Calculations on RuCu<sub>4</sub>Al<sub>2</sub> (I4mm) with MACE-MPA-0 (machine-learned potential) yield a volume of 13.1 Å³/atom.
Calculations on Sn<sub>2</sub>PtS<sub>3</sub>Se<sub>3</sub> (P3m1) (under uniaxial strain of -0.5% in the [1-100] direction) with rev-vdW-DF2 yield a volume of 22.8 Å³/atom.
With DFT-r2SCAN, we obtain for TaPtSi (Pnma) (biaxially strained by +1.5% in the (001) plane) a volume of 15.3 Å³/atom.
Calculations on TaCo<sub>3</sub> (Pmmn) with EAM (force field) yield a volume of 12.3 Å³/atom. In the lab, TaCo3 (Pm-3m) shows a volume of 12.36 Å³/atom (diffraction).
With SevenNet-0 (machine-learned potential), we obtain for ReNiSn (P-43m) (15 GPa) a volume of 15.9 Å³/atom.
Calculations on Ru<sub>2</sub>NiAl<sub>2</sub> (I4mm) with DFT-PBEsol yield a volume of 12.7 Å³/atom.
With r²SCAN+D3(BJ), we obtain for CuGaAs2Se6 (P-31c) a volume of 23.3 Å³/atom.
With PET-MAD-S 1.6 (machine-learned potential), we obtain for LaSc<sub>3</sub>As<sub>4</sub>Se<sub>4</sub> (Pm) (biaxially strained by +2.25% in the (010) plane) a volume of 22.2 Å³/atom.
Calculations on Cd<sub>3</sub>S<sub>2</sub>Te (Cm) (Cm-ordered) with MACE-MPA-0+D3(BJ) (machine-learned potential) yield a volume of 28.1 Å³/atom.
With rVV10, we obtain for C<sub>7</sub>H<sub>6</sub>N<sub>4</sub>S<sub>3</sub> (P-1) (remark: doubtful: the cell isn't fully relaxed) a volume of 11.8 Å³/atom. As measured, C7H6N4S3 (P-1) has a volume of 12.04 Å³/atom (100 K, diffraction).
Calculations on ZrS2 (P63mc) (+1% biaxial strain in the (0001) plane) with r²SCAN+D3(BJ) yield a volume of 23.3 Å³/atom.
With PET-OMat-S (machine-learned potential), we obtain for FeRhPdGa (F-43m) a volume of 14.0 Å³/atom.
Calculations on scheelite-type lutetium arsenate with DFT-PBEsol yield a volume of 11.2 Å³/atom. Experiment gives LuAsO4 (I41/amd) a volume of 12.53 Å³/atom (diffraction).
With r²SCAN+D3(BJ), we obtain for C<sub>5</sub>H<sub>5</sub>FBrN (P2<sub>1</sub>/m) (3 GPa) a volume of 10.1 Å³/atom.
Calculations on MnFe<sub>3</sub>Al<sub>4</sub> (P4/mmm) with DFT-HSE06 (remark: doubtful: it relaxed to a cell whose proportions differ from the given one's by over 8%) yield a volume of 13.8 Å³/atom.
With SevenNet-l3i5 (machine-learned potential), we obtain for Nb<sub>3</sub>WCo<sub>2</sub>Ge<sub>3</sub> (Amm2) a volume of 15.1 Å³/atom.